Relaxed structures from a DFT study of Ag on Sb's site in Sb2S3 (Pnma)

They can include metastable forms and reference structures, such as a clean host or a free molecule. Learned potentials proposed many of the starting structures, and made any amorphous part.

A periodic cell (36 S and 24 Sb atoms), relaxed in r2SCAN+rVV10:
60
Lattice="0 0 -11.2231 0 -11.4668 0 -11.522 0 0" pbc="T T T"
Sb -9.596 -6.903 -10.466
Sb -5.756 -6.903 -10.466
Sb -1.915 -6.903 -10.466
S -9.623 -1.443 -10.174
S -5.782 -1.443 -10.174
S -1.942 -1.443 -10.174
S -9.601 -9.169 -9.478
S -5.761 -9.169 -9.478
S -1.92 -9.169 -9.478
Sb -7.697 -2.543 -8.91
Sb -3.856 -2.543 -8.91
Sb -0.015 -2.543 -8.91
S -11.518 -6.246 -8.713
S -7.678 -6.245 -8.713
S -3.837 -6.245 -8.713
S -7.689 -0.529 -7.385
S -3.849 -0.529 -7.385
S -0.008 -0.529 -7.385
Sb -11.504 -8.264 -7.188
Sb -7.664 -8.264 -7.188
Sb -3.823 -8.264 -7.188
S -9.6 -3.442 -6.612
S -5.759 -3.442 -6.612
S -1.919 -3.442 -6.612
S -9.58 -7.174 -5.921
S -5.74 -7.174 -5.921
S -1.899 -7.174 -5.921
Sb -9.609 -1.173 -5.634
Sb -5.769 -1.173 -5.634
Sb -1.928 -1.173 -5.634
Sb -11.515 -4.563 -4.852
Sb -7.675 -4.563 -4.852
Sb -3.834 -4.563 -4.852
S -7.702 -10.027 -4.568
S -3.861 -10.027 -4.568
S -0.021 -10.027 -4.568
S -7.683 -2.293 -3.875
S -3.842 -2.293 -3.875
S -0.002 -2.293 -3.875
Sb -9.619 -8.936 -3.3
Sb -5.778 -8.936 -3.3
Sb -1.937 -8.937 -3.3
S -9.594 -5.206 -3.102
S -5.753 -5.206 -3.102
S -1.913 -5.206 -3.102
S -9.606 -10.953 -1.773
S -5.765 -10.953 -1.773
S -1.924 -10.953 -1.773
Sb -9.586 -3.191 -1.578
Sb -5.745 -3.191 -1.578
Sb -1.904 -3.191 -1.578
S -7.682 -8.028 -1.009
S -3.841 -8.028 -1.009
S -0.001 -8.028 -1.009
S -11.5 -4.29 -0.315
S -7.659 -4.29 -0.315
S -3.819 -4.29 -0.315
Sb -7.687 -10.293 -0.02
Sb -3.847 -10.293 -0.02
Sb -0.006 -10.293 -0.02

A periodic cell (1 Ag, 36 S and 23 Sb atoms, charge -2), relaxed in r2SCAN+rVV10 with forces of up to 0.14 eV/Å left:
60
Lattice="0 0 -11.2231 0 -11.4668 0 -11.522 0 0" pbc="T T T"
Sb -9.683 -6.962 -10.667
Sb -1.835 -6.953 -10.651
Sb -5.753 -6.85 -10.314
S -5.793 -1.466 -10.14
S -9.619 -1.418 -10.147
S -1.967 -1.438 -10.138
S -9.636 -9.145 -9.52
S -1.869 -9.143 -9.529
S -5.758 -9.112 -9.386
Sb -7.721 -2.568 -8.904
Sb -3.862 -2.579 -8.894
Sb -0.022 -2.543 -8.918
S -11.516 -6.207 -8.81
S -7.645 -6.165 -8.682
S -3.848 -6.186 -8.687
S -3.863 -0.552 -7.374
S -7.693 -0.547 -7.372
S -0.015 -0.529 -7.372
Sb -11.507 -8.19 -7.291
Sb -7.684 -8.204 -7.254
Sb -3.803 -8.225 -7.241
S -9.612 -3.456 -6.594
S -5.77 -3.451 -6.593
S -1.921 -3.455 -6.603
S -5.731 -7.224 -5.874
S -1.876 -7.151 -5.932
S -9.613 -7.144 -5.934
Sb -9.622 -1.176 -5.626
Sb -5.781 -1.175 -5.617
Sb -1.937 -1.178 -5.628
Sb -7.68 -4.581 -4.858
Sb -3.838 -4.581 -4.856
Sb -11.517 -4.588 -4.832
S -7.699 -10.065 -4.579
S -3.845 -10.079 -4.566
S -0.01 -10.129 -4.512
S -7.692 -2.3 -3.875
S -3.846 -2.3 -3.878
S -0.008 -2.297 -3.866
Sb -5.774 -9.011 -3.292
Sb -9.614 -9.072 -3.202
Sb -1.929 -9.084 -3.208
S -9.59 -5.181 -3.086
S -5.758 -5.193 -3.093
S -1.926 -5.176 -3.085
S -9.557 -11.051 -1.701
S -1.967 -11.051 -1.691
S -5.758 -10.988 -1.733
Sb -5.748 -3.162 -1.577
Sb -9.575 -3.127 -1.598
Sb -1.923 -3.126 -1.589
S -11.512 -7.717 -1.118
S -7.694 -8.063 -1.046
S -3.822 -8.066 -1.033
S -7.665 -4.258 -0.327
S -3.826 -4.266 -0.326
S -11.506 -4.169 -0.301
Ag -11.52 -10.224 -0.161
Sb -7.762 -10.304 -0.016
Sb -3.761 -10.305 -0.001

A periodic cell (1 Ag, 36 S and 23 Sb atoms), relaxed in r2SCAN+rVV10 with forces of up to 0.11 eV/Å left:
60
Lattice="0 0 -11.2231 0 -11.4668 0 -11.522 0 0" pbc="T T T"
Sb -3.517 -10.079 -11.029
Ag -10.829 -10.809 -10.904
Sb -5.792 -6.926 -10.523
Sb -1.972 -6.779 -10.404
Sb -9.625 -7.004 -10.304
S -9.702 -1.568 -10.199
S -5.843 -1.452 -10.209
S -1.964 -1.407 -10.206
S -5.689 -9.13 -9.414
S -9.679 -9.212 -9.262
S -1.931 -9.024 -9.324
Sb -3.9 -2.52 -8.968
Sb -7.716 -2.575 -8.895
Sb -0.1 -2.589 -8.908
S -7.775 -6.262 -8.728
S -3.843 -6.149 -8.665
S -11.511 -6.227 -8.604
S -0.061 -0.555 -7.411
S -7.763 -0.537 -7.421
S -3.911 -0.521 -7.419
Sb -11.381 -8.337 -7.257
Sb -3.885 -8.261 -7.302
Sb -7.651 -8.318 -7.137
S -5.824 -3.444 -6.653
S -1.993 -3.454 -6.647
S -9.661 -3.447 -6.643
S -5.774 -7.122 -5.957
S -9.566 -7.246 -5.883
S -1.921 -7.195 -5.892
Sb -9.677 -1.188 -5.655
Sb -5.848 -1.175 -5.662
Sb -2.009 -1.189 -5.668
Sb -7.728 -4.583 -4.877
Sb -3.902 -4.56 -4.887
Sb -0.05 -4.57 -4.885
S -3.836 -10.108 -4.607
S -7.654 -9.977 -4.639
S -0.05 -10.073 -4.521
S -7.746 -2.313 -3.897
S -3.921 -2.282 -3.918
S -0.049 -2.298 -3.912
Sb -1.942 -8.657 -3.707
Sb -5.725 -8.969 -3.378
Sb -9.634 -9.03 -3.209
S -9.659 -5.233 -3.138
S -5.809 -5.21 -3.127
S -1.985 -5.169 -3.136
S -9.378 -11.109 -1.882
S -5.633 -10.951 -1.828
Sb -9.641 -3.222 -1.602
Sb -5.822 -3.192 -1.607
Sb -1.947 -3.178 -1.582
S -1.255 -10.123 -1.227
S -0.321 -8.262 -1.199
S -7.658 -8.067 -0.972
S -3.825 -7.882 -0.891
S -0.05 -4.336 -0.358
Sb -7.524 -10.435 -0.264
S -7.717 -4.321 -0.348
S -3.866 -4.27 -0.338

A periodic cell (1 Ag, 36 S and 23 Sb atoms, atomic moments summing to 1.4 μB), relaxed in r2SCAN+rVV10:
60
Lattice="0 0 -11.2231 0 -11.4668 0 -11.522 0 0" pbc="T T T"
Sb -9.64 -6.874 -10.589
Sb -1.899 -6.901 -10.556
Sb -5.758 -6.91 -10.424
S -5.784 -1.45 -10.163
S -9.622 -1.402 -10.161
S -1.941 -1.422 -10.158
S -9.694 -9.178 -9.609
S -1.817 -9.196 -9.598
S -5.781 -9.154 -9.412
Sb -3.849 -2.555 -8.915
Sb -7.71 -2.542 -8.925
Sb -0.014 -2.534 -8.916
S -0.001 -6.245 -8.777
S -3.828 -6.277 -8.71
S -7.699 -6.236 -8.723
S -7.686 -0.542 -7.372
S -3.852 -0.549 -7.374
S -0.004 -0.528 -7.371
Sb -7.707 -8.261 -7.275
Sb -3.824 -8.297 -7.218
Sb -11.513 -8.239 -7.203
S -9.6 -3.461 -6.601
S -5.758 -3.465 -6.607
S -1.915 -3.46 -6.612
S -5.759 -7.273 -5.953
S -9.603 -7.159 -5.935
S -1.904 -7.176 -5.936
Sb -9.611 -1.189 -5.631
Sb -5.772 -1.196 -5.63
Sb -1.929 -1.189 -5.634
Sb -7.676 -4.575 -4.855
Sb -3.83 -4.573 -4.851
Sb -11.51 -4.561 -4.849
S -7.729 -10.086 -4.511
S -3.817 -10.09 -4.526
S -0.02 -10.052 -4.537
S -7.675 -2.309 -3.871
S -3.841 -2.306 -3.875
S 0 -2.296 -3.859
Sb -9.624 -8.956 -3.266
Sb -5.778 -9.007 -3.264
Sb -1.93 -8.968 -3.268
S -9.59 -5.183 -3.09
S -5.748 -5.223 -3.1
S -1.909 -5.191 -3.091
S -5.755 -10.993 -1.747
S -9.715 -10.908 -1.654
S -1.847 -10.928 -1.66
Sb -5.741 -3.2 -1.583
Sb -1.908 -3.158 -1.584
Sb -9.568 -3.141 -1.598
S -0.007 -7.764 -1.056
S -7.68 -8.039 -1.024
S -3.851 -8.045 -0.997
S -7.664 -4.273 -0.316
S -3.808 -4.289 -0.314
S -11.485 -4.212 -0.306
Sb -7.754 -10.299 -0.01
Sb -3.774 -10.315 -0.01
Ag -0.006 -10.1 -0.037

A periodic cell (1 Ag, 36 S and 23 Sb atoms, charge +2), relaxed in r2SCAN+rVV10:
60
Lattice="0 0 -11.2231 0 -11.4668 0 -11.522 0 0" pbc="T T T"
Ag -10.565 -10.623 -11.036
Sb -3.57 -10.193 -10.923
Sb -5.744 -6.953 -10.578
Sb -1.95 -6.886 -10.316
S -9.819 -1.365 -10.276
Sb -9.597 -6.952 -10.209
S -5.853 -1.454 -10.203
S -2.034 -1.421 -10.229
S -5.726 -9.135 -9.382
S -1.917 -9.135 -9.265
S -9.577 -9.22 -9.206
Sb -3.926 -2.541 -8.926
Sb -0.134 -2.444 -8.916
Sb -7.735 -2.426 -8.835
S -7.773 -6.212 -8.704
S -3.78 -6.202 -8.68
S -11.482 -6.243 -8.551
S -3.926 -0.495 -7.438
S -0.091 -0.473 -7.396
S -7.818 -0.406 -7.403
Sb -3.897 -8.323 -7.309
Sb -11.379 -8.379 -7.21
Sb -7.631 -8.264 -7.119
S -5.944 -3.336 -6.808
S -9.693 -3.4 -6.658
S -1.993 -3.419 -6.712
S -5.745 -7.092 -5.981
S -1.912 -7.211 -5.928
S -9.565 -7.252 -5.843
Sb -2.048 -1.171 -5.673
Sb -5.872 -1.124 -5.688
Sb -9.718 -1.162 -5.607
Sb -0.054 -4.514 -4.957
Sb -7.771 -4.539 -4.906
Sb -3.915 -4.544 -4.854
S -3.753 -10.05 -4.555
S -7.616 -9.938 -4.58
S -0.025 -10.089 -4.534
S -3.977 -2.25 -3.974
S -7.752 -2.27 -3.923
S -0.093 -2.276 -3.919
Sb -1.895 -8.6 -3.797
Sb -9.605 -8.996 -3.272
Sb -5.68 -8.905 -3.273
S -9.674 -5.209 -3.194
S -5.827 -5.198 -3.152
S -2.038 -5.168 -3.186
S -9.277 -11.134 -1.959
S -5.527 -10.959 -1.834
Sb -9.685 -3.212 -1.644
Sb -5.853 -3.221 -1.566
Sb -1.988 -3.202 -1.559
S -1.447 -10.516 -1.293
S -0.254 -8.904 -0.988
S -7.584 -8.076 -1.01
S -3.784 -7.976 -0.834
S -0.079 -4.348 -0.389
Sb -7.403 -10.431 -0.273
S -7.778 -4.308 -0.343
S -3.891 -4.329 -0.317

A periodic cell (1 Ag, 36 S and 23 Sb atoms, charge -4), relaxed in r2SCAN+rVV10:
60
Lattice="0 0 -11.2231 0 -11.4668 0 -11.522 0 0" pbc="T T T"
Sb -7.837 -10.241 -11.215
Sb -1.837 -6.968 -10.684
Sb -9.725 -6.802 -10.662
Sb -5.763 -6.843 -10.316
S -9.594 -1.401 -10.151
S -5.735 -1.424 -10.131
S -1.981 -1.427 -10.084
S -1.846 -9.167 -9.574
S -9.588 -9.103 -9.516
S -5.755 -9.131 -9.441
Sb -11.444 -2.664 -8.87
Sb -7.732 -2.642 -8.929
S -11.514 -6.265 -8.781
S -3.844 -6.229 -8.682
S -7.615 -6.184 -8.649
Sb -3.834 -2.648 -8.646
S -7.651 -0.532 -7.453
S -0.002 -0.527 -7.455
S -3.86 -0.522 -7.408
Sb -11.479 -8.307 -7.335
Sb -7.703 -8.284 -7.332
Sb -3.806 -8.299 -7.28
S -9.597 -3.432 -6.776
S -1.9 -3.432 -6.77
S -5.774 -3.442 -6.7
S -1.854 -7.266 -5.979
S -9.602 -7.232 -5.98
S -5.708 -7.305 -5.92
Sb -9.617 -1.221 -5.712
Sb -5.806 -1.216 -5.642
Sb -1.883 -1.226 -5.641
Sb -3.801 -4.71 -4.718
Sb -0.029 -4.651 -4.657
Sb -7.579 -4.622 -4.712
S -7.702 -10.067 -4.566
S -3.848 -10.068 -4.621
S -0.004 -10.142 -4.542
S -7.686 -2.282 -3.954
S -3.797 -2.319 -4.03
S -0.005 -2.276 -3.974
Sb -5.784 -8.934 -3.37
Sb -1.939 -9.036 -3.343
Sb -9.61 -9.047 -3.226
S -5.707 -5.175 -3.093
S -1.929 -5.194 -3.077
S -9.577 -5.172 -3.037
S -1.984 -11.027 -1.796
S -5.747 -10.931 -1.79
S -9.581 -11.02 -1.712
Sb -9.573 -3.152 -1.253
Sb -5.355 -2.613 -1.158
S -7.695 -8.036 -1.09
S -3.802 -8.042 -1.07
S -11.487 -7.705 -1.094
Sb -2.418 -2.533 -1.109
Ag -0.054 -10.241 -0.188
S -3.872 -4.375 -0.197
S -7.679 -4.257 -0.205
Sb -3.798 -10.327 -0.123
S -11.352 -4.286 -0.072

A periodic cell (1 Ag, 36 S and 23 Sb atoms, charge -1, atomic moments summing to 0.7 μB), relaxed in r2SCAN+rVV10 with forces of up to 0.12 eV/Å left:
60
Lattice="0 0 -11.2231 0 -11.4668 0 -11.522 0 0" pbc="T T T"
Sb -9.678 -6.927 -10.694
Sb -1.832 -6.926 -10.682
Sb -5.751 -6.889 -10.349
S -5.791 -1.469 -10.147
S -9.621 -1.413 -10.149
S -1.966 -1.431 -10.141
S -9.705 -9.193 -9.63
S -1.791 -9.191 -9.63
S -5.764 -9.158 -9.407
Sb -7.721 -2.566 -8.912
Sb -3.858 -2.58 -8.903
Sb -0.023 -2.54 -8.915
S -11.509 -6.247 -8.823
S -3.829 -6.263 -8.702
S -7.668 -6.229 -8.7
S -3.862 -0.558 -7.374
S -7.697 -0.548 -7.374
S -0.014 -0.525 -7.373
Sb -3.816 -8.27 -7.223
Sb -11.504 -8.208 -7.246
Sb -7.689 -8.24 -7.247
S -9.613 -3.457 -6.592
S -5.772 -3.452 -6.598
S -1.918 -3.46 -6.602
S -5.739 -7.28 -5.903
S -1.889 -7.165 -5.936
S -9.601 -7.149 -5.931
Sb -9.624 -1.176 -5.63
Sb -5.785 -1.179 -5.624
Sb -1.942 -1.183 -5.633
Sb -11.519 -4.564 -4.831
Sb -7.683 -4.564 -4.849
Sb -3.837 -4.564 -4.847
S -7.728 -10.087 -4.506
S -3.803 -10.103 -4.513
S -0.012 -10.075 -4.523
S -7.687 -2.294 -3.87
S -3.852 -2.291 -3.878
S -0.008 -2.289 -3.855
Sb -5.769 -9.031 -3.256
Sb -9.635 -8.997 -3.211
Sb -1.91 -9.004 -3.223
S -9.587 -5.167 -3.086
S -5.756 -5.213 -3.096
S -1.931 -5.164 -3.085
S -5.748 -11.014 -1.735
S -9.693 -10.968 -1.645
S -1.839 -10.973 -1.645
Sb -5.751 -3.189 -1.576
Sb -9.57 -3.126 -1.586
Sb -1.928 -3.127 -1.578
S -11.509 -7.626 -1.176
S -7.673 -8.068 -1.046
S -3.842 -8.064 -1.027
S -7.667 -4.279 -0.319
S -3.824 -4.282 -0.316
S -11.506 -4.161 -0.29
Ag 0.001 -10.132 -0.055
Sb -7.759 -10.306 -0.004
Sb -3.758 -10.31 0

A periodic cell (1 Ag, 36 S and 23 Sb atoms, charge +1, atomic moments summing to 0.7 μB), relaxed in r2SCAN+rVV10 with forces of up to 0.11 eV/Å left:
60
Lattice="0 0 -11.2231 0 -11.4668 0 -11.522 0 0" pbc="T T T"
Ag -10.606 -10.596 -11.008
Sb -3.557 -10.18 -10.978
Sb -5.743 -6.954 -10.561
Sb -1.936 -6.895 -10.358
S -9.798 -1.413 -10.251
Sb -9.596 -6.952 -10.197
S -5.858 -1.452 -10.203
S -2.033 -1.42 -10.218
S -5.714 -9.132 -9.39
S -1.902 -9.141 -9.308
S -9.576 -9.193 -9.183
Sb -7.758 -2.463 -8.871
Sb -3.927 -2.542 -8.933
Sb -0.131 -2.503 -8.93
S -7.758 -6.21 -8.695
S -3.771 -6.198 -8.695
S -11.493 -6.232 -8.556
S -7.808 -0.451 -7.403
S -3.933 -0.507 -7.429
S -0.094 -0.512 -7.403
Sb -3.877 -8.305 -7.303
Sb -11.378 -8.36 -7.203
Sb -7.616 -8.275 -7.11
S -5.906 -3.38 -6.739
S -2.005 -3.434 -6.679
S -9.69 -3.418 -6.648
S -5.715 -7.086 -5.973
S -1.91 -7.207 -5.909
S -9.559 -7.244 -5.847
Sb -2.048 -1.178 -5.675
Sb -5.874 -1.148 -5.674
Sb -9.725 -1.171 -5.627
Sb -7.765 -4.549 -4.896
Sb -3.921 -4.54 -4.872
Sb -0.061 -4.533 -4.925
S -3.783 -10.061 -4.585
S -7.606 -9.937 -4.604
S -0.021 -10.087 -4.538
S -7.761 -2.284 -3.908
S -3.962 -2.256 -3.946
S -0.09 -2.279 -3.915
Sb -1.909 -8.641 -3.747
Sb -5.686 -8.907 -3.31
Sb -9.602 -9.021 -3.248
S -9.677 -5.21 -3.17
S -2.026 -5.166 -3.165
S -5.829 -5.193 -3.142
S -9.296 -11.137 -1.942
S -5.55 -10.949 -1.844
Sb -9.678 -3.203 -1.633
Sb -5.846 -3.203 -1.578
Sb -1.981 -3.192 -1.563
S -1.459 -10.413 -1.389
S -0.277 -8.771 -1.036
S -7.603 -8.071 -1.004
S -3.791 -7.949 -0.853
S -0.072 -4.335 -0.372
Sb -7.434 -10.426 -0.275
S -7.767 -4.3 -0.347
S -3.889 -4.314 -0.323

A periodic cell (1 Ag, 36 S and 23 Sb atoms), relaxed in r2SCAN+rVV10 with forces of up to 0.12 eV/Å left:
60
Lattice="0 0 -11.2231 0 -11.4668 0 -11.522 0 0" pbc="T T T"
Sb -3.855 -10.245 -11.177
Sb -1.978 -6.855 -10.593
Sb -5.888 -6.871 -10.443
Sb -9.659 -7.017 -10.246
S -9.64 -1.459 -10.157
S -5.815 -1.431 -10.177
S -1.957 -1.421 -10.182
S -1.99 -9.132 -9.586
S -5.656 -9.146 -9.459
S -9.793 -9.222 -9.25
Sb -7.715 -2.552 -8.906
Sb -3.877 -2.498 -8.9
Sb -0.062 -2.533 -8.883
S -3.887 -6.17 -8.813
S -7.653 -6.281 -8.654
S -0.493 -6.086 -8.515
Sb -3.666 -8.214 -7.47
S -7.707 -0.554 -7.364
S -3.872 -0.487 -7.376
S -0.031 -0.502 -7.372
Ag -10.994 -9.008 -6.959
Sb -7.548 -8.3 -6.986
S -1.234 -7.098 -6.861
S -9.626 -3.455 -6.615
S -5.76 -3.439 -6.617
S -1.937 -3.389 -6.624
S -5.562 -7.191 -5.931
S -9.32 -7.175 -5.767
Sb -9.624 -1.189 -5.6
Sb -5.807 -1.184 -5.616
Sb -1.947 -1.138 -5.623
Sb -7.766 -4.605 -4.875
Sb -3.919 -4.559 -4.867
Sb -0.047 -4.564 -4.87
S -7.678 -10.075 -4.601
S -11.487 -10.003 -4.581
S -3.839 -9.971 -4.503
S -7.723 -2.295 -3.868
S -3.855 -2.3 -3.869
S -0.032 -2.296 -3.877
Sb -9.577 -8.839 -3.465
Sb -5.757 -8.877 -3.345
Sb -1.926 -8.943 -3.14
S -1.934 -5.25 -3.118
S -9.627 -5.199 -3.107
S -5.768 -5.21 -3.116
S -1.87 -10.974 -1.769
S -9.591 -10.926 -1.76
S -5.905 -10.868 -1.742
Sb -9.611 -3.196 -1.561
Sb -5.762 -3.188 -1.605
Sb -1.919 -3.23 -1.585
S -3.874 -8.063 -1.152
S -11.511 -8.023 -0.986
S -7.856 -7.962 -0.789
S -7.671 -4.299 -0.327
S -3.844 -4.28 -0.322
S -0.005 -4.321 -0.29
Sb -7.759 -10.355 -0.061
Sb -11.496 -10.298 -0.002

A periodic cell (1 Ag, 36 S and 23 Sb atoms, charge -4), relaxed in r2SCAN+rVV10:
60
Lattice="0 0 -11.2231 0 -11.4668 0 -11.522 0 0" pbc="T T T"
Sb -3.773 -10.469 -11.194
Sb -7.726 -10.343 -11.21
Sb -0.006 -10.29 -11.213
Sb -5.731 -7.035 -10.54
Sb -1.939 -6.94 -10.531
Sb -9.619 -6.906 -10.431
S -2.108 -1.339 -10.394
S -9.576 -1.384 -10.298
S -5.773 -1.44 -10.256
S -9.654 -9.203 -9.519
S -5.789 -9.23 -9.467
S -1.889 -9.203 -9.529
Sb -11.021 -3.321 -9.36
Sb -8.083 -3.109 -9.314
Sb -3.865 -2.529 -9.218
S -0.04 -6.179 -8.894
S -7.757 -6.316 -8.687
S -3.8 -6.292 -8.749
S -3.83 -0.554 -7.454
S -7.767 -0.608 -7.408
S -0.018 -0.6 -7.427
Sb -7.702 -8.31 -7.061
Sb -3.808 -8.263 -7.12
Ag -11.506 -7.125 -6.595
S -5.731 -3.479 -6.561
S -1.93 -3.501 -6.467
S -9.655 -3.462 -6.435
S -5.752 -7.194 -5.946
Sb -5.895 -1.172 -5.788
Sb -9.671 -1.053 -5.781
Sb -1.892 -1.103 -5.832
S -2.248 -7.109 -5.653
S -9.273 -7.144 -5.608
Sb -7.67 -4.544 -4.82
Sb -3.811 -4.538 -4.757
Sb -0.028 -4.497 -4.778
S -3.874 -10.075 -4.559
S -0.038 -9.898 -4.617
S -7.696 -10.057 -4.536
S -7.639 -2.27 -3.794
S -3.872 -2.304 -3.655
S -0.019 -2.265 -3.704
Sb -9.624 -8.902 -3.332
Sb -1.981 -8.892 -3.348
Sb -5.771 -9.005 -3.199
S -9.565 -5.166 -3.054
S -5.811 -5.247 -2.98
S -1.913 -5.175 -2.987
S -9.594 -10.958 -1.785
S -5.777 -11.038 -1.775
S -1.945 -10.945 -1.794
Sb -9.576 -3.018 -1.785
Sb -5.723 -3.12 -1.62
Sb -2.016 -2.995 -1.643
S -7.644 -8.086 -1.034
S -3.902 -8.082 -1.015
S -0.01 -8.051 -1.047
S -11.43 -4.258 -0.448
S -7.741 -4.314 -0.336
S -3.835 -4.264 -0.319

A periodic cell (1 Ag, 36 S and 23 Sb atoms, charge -3, atomic moments summing to 0.5 μB), relaxed in r2SCAN+rVV10 with forces of up to 0.17 eV/Å left:
60
Lattice="0 0 -11.2231 0 -11.4668 0 -11.522 0 0" pbc="T T T"
Sb -5.756 -7.016 -10.566
Sb -1.9 -6.922 -10.49
Sb -9.669 -6.876 -10.449
S -9.612 -1.403 -10.261
S -2.157 -1.387 -10.328
S -5.832 -1.468 -10.155
S -9.659 -9.182 -9.56
S -1.913 -9.224 -9.558
S -5.798 -9.211 -9.507
Sb -11.342 -2.791 -9.054
Sb -7.785 -2.589 -8.957
Sb -3.884 -2.6 -9.044
S -0.05 -6.197 -8.895
S -3.801 -6.297 -8.751
S -7.768 -6.276 -8.732
S -11.471 -0.687 -7.44
S -7.766 -0.577 -7.424
S -3.825 -0.599 -7.415
Sb -3.828 -8.28 -7.152
Sb -7.714 -8.269 -7.144
S -5.821 -3.479 -6.667
Ag -0.001 -7.217 -6.625
S -1.88 -3.529 -6.587
S -9.566 -3.523 -6.47
S -5.766 -7.214 -5.973
S -2.268 -7.146 -5.662
Sb -9.616 -1.171 -5.682
Sb -1.892 -1.209 -5.733
S -9.271 -7.138 -5.641
Sb -5.72 -1.257 -5.647
Sb -7.713 -4.588 -4.818
Sb -3.788 -4.608 -4.824
S -0.036 -9.954 -4.706
Sb -0.025 -4.54 -4.75
S -7.718 -10.11 -4.594
S -3.878 -10.125 -4.592
S -3.879 -2.263 -3.934
S -7.615 -2.316 -3.763
S -0.019 -2.259 -3.817
Sb -9.628 -8.938 -3.408
Sb -1.969 -8.941 -3.395
Sb -5.79 -9.061 -3.242
S -5.698 -5.271 -3.026
S -9.603 -5.187 -3.033
S -1.954 -5.127 -3.04
S -5.8 -11.075 -1.798
S -9.611 -10.971 -1.812
S -1.943 -10.971 -1.811
Sb -5.745 -3.208 -1.639
Sb -9.55 -3.075 -1.642
Sb -1.984 -3.002 -1.458
S -7.651 -8.075 -1.078
S -3.913 -8.072 -1.085
S -0.018 -8.046 -1.089
S -11.51 -4.16 -0.359
S -3.796 -4.301 -0.261
S -7.674 -4.247 -0.339
Sb -3.766 -10.359 -0.031
Sb -11.51 -10.275 -0.033
Sb -7.74 -10.315 -0.044

A periodic cell (1 Ag, 36 S and 23 Sb atoms, charge -1, atomic moments summing to 0.7 μB), relaxed in r2SCAN+rVV10:
60
Lattice="0 0 -11.2231 0 -11.4668 0 -11.522 0 0" pbc="T T T"
Sb -5.784 -6.987 -10.529
Sb -1.888 -6.973 -10.354
Sb -9.689 -6.964 -10.345
S -9.622 -1.456 -10.186
S -5.779 -1.454 -10.171
S -1.939 -1.455 -10.185
S -5.79 -9.262 -9.584
S -9.641 -9.276 -9.542
S -1.93 -9.28 -9.532
Sb -7.693 -2.568 -8.913
Sb -3.86 -2.57 -8.923
Sb -0.014 -2.551 -8.916
S -3.868 -6.306 -8.754
S -7.712 -6.312 -8.736
S -0.029 -6.388 -8.629
S -7.697 -0.542 -7.408
S -3.834 -0.546 -7.407
S -0.006 -0.522 -7.418
Sb -7.689 -8.303 -7.124
Sb -3.857 -8.287 -7.12
S -5.761 -3.435 -6.658
Ag -0.026 -7.838 -6.575
S -9.6 -3.432 -6.613
S -1.913 -3.436 -6.608
S -5.777 -7.183 -5.955
S -9.317 -7.112 -5.764
S -2.247 -7.065 -5.765
Sb -9.59 -1.144 -5.664
Sb -1.941 -1.146 -5.665
Sb -5.762 -1.195 -5.62
Sb -7.681 -4.554 -4.864
Sb -3.804 -4.552 -4.865
Sb -11.504 -4.525 -4.852
S -0.032 -9.726 -4.784
S -7.706 -10.054 -4.597
S -3.877 -10.056 -4.612
S -11.519 -2.272 -3.866
S -7.674 -2.255 -3.891
S -3.85 -2.248 -3.89
Sb -5.792 -8.995 -3.279
Sb -9.578 -8.856 -3.325
Sb -2.008 -8.869 -3.326
S -9.582 -5.164 -3.109
S -5.753 -5.219 -3.107
S -1.916 -5.163 -3.114
S -9.668 -10.96 -1.902
S -1.92 -10.961 -1.892
S -5.787 -11.003 -1.816
Sb -9.574 -3.151 -1.567
Sb -5.741 -3.208 -1.588
Sb -1.903 -3.15 -1.569
S -7.715 -8.056 -1.072
S -0.03 -8.048 -1.08
S -3.864 -8.05 -1.043
S -11.496 -4.276 -0.347
S -7.659 -4.297 -0.323
S -3.808 -4.301 -0.328
Sb -7.776 -10.306 -0.06
Sb -0.036 -10.306 -0.104
Sb -3.828 -10.314 -0.042

A periodic cell (1 Ag, 36 S and 23 Sb atoms, charge +2), relaxed in r2SCAN+rVV10 with forces of up to 0.26 eV/Å left:
60
Lattice="0 0 -11.2231 0 -11.4668 0 -11.522 0 0" pbc="T T T"
Sb -7.835 -10.329 -11.179
Sb -4.005 -10.334 -11.165
Sb -9.546 -7.089 -10.613
Sb -2.084 -7.156 -10.385
Sb -5.814 -6.872 -10.335
S -9.675 -1.616 -10.174
S -5.738 -1.476 -10.236
S -1.853 -1.476 -10.105
S -0.343 -4.649 -9.619
S -9.708 -9.242 -9.498
S -5.859 -9.21 -9.521
S -1.775 -9.213 -9.168
Sb -3.811 -2.606 -8.966
Sb -7.672 -2.594 -8.898
S -7.767 -6.285 -8.729
S -3.934 -6.25 -8.687
Sb -11.505 -2.328 -8.649
S -7.637 -0.53 -7.452
S -3.858 -0.559 -7.416
S -11.459 -0.294 -7.301
Sb -7.857 -8.275 -7.112
Ag -0.256 -8.399 -7.045
Sb -3.89 -8.256 -7.042
S -9.645 -3.352 -6.773
S -1.773 -3.334 -6.78
S -5.795 -3.479 -6.597
S -9.714 -7.255 -5.952
S -5.905 -7.164 -5.866
S -2.176 -7.103 -5.794
Sb -5.678 -1.139 -5.774
Sb -9.565 -1.12 -5.653
Sb -1.9 -1.165 -5.529
Sb -7.47 -4.655 -4.882
Sb -3.665 -4.668 -4.879
Sb -11.391 -4.604 -4.897
S -3.958 -10.062 -4.597
S -0.102 -10.009 -4.645
S -7.721 -10.066 -4.541
S -11.473 -2.289 -3.95
S -3.706 -2.302 -3.917
S -7.72 -2.377 -3.792
Sb -9.709 -8.875 -3.444
Sb -5.822 -8.892 -3.43
Sb -1.986 -8.962 -3.307
S -5.602 -5.201 -3.169
S -9.62 -5.242 -3.105
S -1.83 -5.202 -3.129
S -2.048 -10.996 -1.791
S -9.672 -10.938 -1.815
Sb -9.323 -3.111 -1.842
S -5.796 -10.826 -1.694
Sb -1.935 -3.141 -1.652
Sb -5.617 -3.123 -1.571
S -0.118 -8.083 -1.07
S -7.813 -8.013 -0.964
S -3.772 -7.989 -0.847
S -7.55 -4.263 -0.468
S -0.006 -4.439 -0.347
S -3.75 -4.297 -0.34
Sb -0.088 -10.361 -0.105
